Crystal; Symmetry; Case; Theory; Remark; Result; expt.
tantalum niobium carbide (Ta₂NbC₃); I4/mmm, #139; -; PET-OMAD-S (machine-learned potential); -; bulk modulus 298 GPa; -
intermetallic LaTaCoAu; Amm2, #38; -; MACE-MPA-0 (machine-learned potential); without LO-TO splitting; top zone-centre optical mode 173 cm-1; -
AlP2N3; C2/m; -1% biaxial strain in the (001) plane; rev-vdW-DF2; -; "strain energy E_s 0.663 meV atom⁻¹; half-trace of the in-plane stress tensor (compression negative) -0.251 GPa"; -
CMg₆NZn₂; P4/mmm, #123; -; PBE+D3; doubtful: it includes the strain energy of another functional's geometry; ΔH_f -0.10 eV per atom; -
Ga3V3N8; P-6; -; LDA; doubtful: it includes the strain energy of another functional's geometry; ΔH_f -0.65 eV per atom; -
KH; Fm-3m; -; r²SCAN; -; ΔH_f -0.29 eV per atom; formation enthalpy -57.9 kJ/mol (NaCl type, 298 K)
intermetallic NiFe; R3̄m, #166; +2% uniaxial strain along [11-20], other dimensions held; GGA-PBEsol; -; "N(E) within ~0.2 eV of E_F 0.905 states/eV per atom; Fermi-surface average of v_F 3.416 10⁵ m/s; spin polarisation in the vicinity of the Fermi level -53.98 %; maximum site-projected spin moment 2.439 μ_B; axial stress under uniaxial loading (tensile positive) 5.980 GPa"; unstrained Fe0.5Ni0.5 (alloy, Fm-3m): ordered moment 2.6 μB (for Fe, neutron diffraction and magnetometry)
tetragonal perovskite O₃PbTi; -; -; revPBE; -; calculated bandgap 1.77 eV; -
SrHfP6; Cm; -; GGA-PBE; -; ΔH_f -0.43 eV per atom; -
intermetallic PdNi₂; I4/mmm, #139; spins alternating (100) planes; GGA-PBE; -; atomic volume 12.4 Å³/atom; -
Cd4SiS6; Cc; +4.5% shear strain between [010] and [001]; PBE+D4; -; electron band mass 0.19 m_0; -
HfTi2V2N5; R3m; -0.8% biaxial strain in the (0001) plane; SevenNet-l3i5 (machine-learned potential); -; "strain energy E_s 1.745 meV atom⁻¹; half-trace of the in-plane stress tensor (compression negative) -3.574 GPa"; -
cubic BaO₃Pb; Pm3̄m, #221; -; GGA-PBE; -; bulk modulus 91 GPa; -
hcp Pd; P63/mmc; -; r2SCAN+rVV10; -; "N(E) within ~0.2 eV of E_F 2.166 states/eV per atom; Fermi-surface average of v_F 2.661 10⁵ m/s"; -
RbCdSb; P4/nmm; -; vdW-DF-cx; -; lowest zone-centre optic mode frequency (negative when imaginary) 39.71 cm-1; -
lanthanum niobium oxide (LaNbO₄); Cmmm, #65; -; GGA-PBE; -; calculated bandgap 1.91 eV; LaNbO4 (monoclinic fergusonite, C2/c): band gap 4.35 eV (powder, UV-vis diffuse reflectance)
ordered Ge₀.₁₂₅Si₀.₈₇₅C; P3m1, #156; -1.5% uniaxial strain along [0001]; GGA-PBE; -; mean transverse strain ε_trans 0.142 %; -
scandium indium nitride (ScIn₂N₃); Cmc2₁, #36; +1% uniaxial strain along [001]; r²SCAN; -; "first-shell In bond distance (max.) 2.183 angstrom; mean transverse strain ε_trans -0.314 %"; -
ordered Hf₀.₅Zr₀.₅O₂; Pmmn, #59; at 8 GPa; PBE0@PBE; -; calculated direct gap E_g,dir 7.024 eV; -
ReS₃SeSn; P3m1, #156; -; rev-vdW-DF2; -; N(E) within ~0.2 eV of E_F 0.429 states/eV per atom; -
CoFe; Pm-3m; +1% uniaxial strain along [111]; rSCAN; -; "N(E) within ~0.2 eV of E_F 0.375 states/eV per atom; Fermi-surface average of v_F 5.558 10⁵ m/s; spin polarisation in the vicinity of the Fermi level -26.46 %; maximum site-projected spin moment 3.046 μ_B; strain energy E_s 1.124 meV atom⁻¹; axial stress under uniaxial loading (tensile positive) 3.272 GPa"; unstrained Fe0.5Co0.5 (B2, Pm-3m): ordered moment 3 μB (for Fe, ordered alloy, approximate value, polarised neutron diffraction)
ordered NbAs₀.₂₅P₀.₇₅; P1, #1; -; GGA-PBEsol; doubtful: it includes the strain energy of another functional's geometry; configurational energy (C2 ordering taken as zero) -3.231 meV atom⁻¹; -
cesium manganese nickel iodide (Cs₂MnNiI₆); P3̄m1, #164; -; PET-OMat-S (machine-learned potential); -; atomic volume 41.0 Å³/atom; -
Cu; Fm3̄m, #225; -; LDA; -; atomic volume 10.9 Å³/atom; volume 11.81 Å³/atom (diffraction)
γ-CuTi; -; at 6 GPa; EAM (force field); without LO-TO splitting; top zone-centre optical mode 292 cm-1; -
ordered Hf₀.₁₂₅Ti₀.₈₇₅Si; Pm, #6; -0.8% uniaxial strain along [100]; r²SCAN; -; calculated bandgap 0.00 eV; -
4H-SZn; P6₃mc, #186; +1.6% biaxial strain in the (0001) plane, other dimensions held; HSE03; -; calculated direct gap E_g,dir 3.121 eV; unstrained SZn (4H, P63mc): band gap 3.85 eV
tin cadmium sulfide (Sn₄CdS₅); I4̄m2, #119; -; GGA-PBEsol; without LO-TO splitting; top zone-centre optical mode 264 cm-1; -
B3 AlAs; -; -; PBE+D4; -; atomic volume 22.8 Å³/atom; volume 22.67 Å³/atom (diffraction)
niobium silicide (NbSi); Cmmm, #65; on the lattice of ZrSi; SCAN; -; calculated bandgap 0.00 eV; -
rhenium molybdenum sulfide (ReMoS₆); P4/mmm, #123; at 4 GPa; rSCAN; doubtful; N(E) within ~0.2 eV of E_F 0.744 states/eV per atom; -
S₃Se₃Sn₂Ti; P3m1, #156; -; rSCAN; doubtful: it includes the strain energy of another functional's geometry; ΔH_f -0.74 eV per atom; -